Computed values

Ba4Ge3S9Cl2 [P63, No. 173] | vdW-DF3-opt2 | unit-cell edge length a: 9.759 Å | lattice parameter c: 12.009 Å [measured: a = 9.82, c = 12.054 Å (hexagonal)]
h-HoMnO3 | MS2 | C33: 343 GPa | C44: 99.1 GPa | C66: 58.3 GPa
vulcanite CuTe [Pmmn] | RPBE (remark: it relaxed far from the starting structure) | atomic volume: 32.1 Å^3/atom [measured: volume = 21.37 Å³/atom (diffraction)]
CeCu2Si2 [I4/mmm, No. 139] | r²SCAN | atomic volume: 16.4 Å^3/atom [measured: volume = 16.59 Å³/atom (198 K, diffraction)]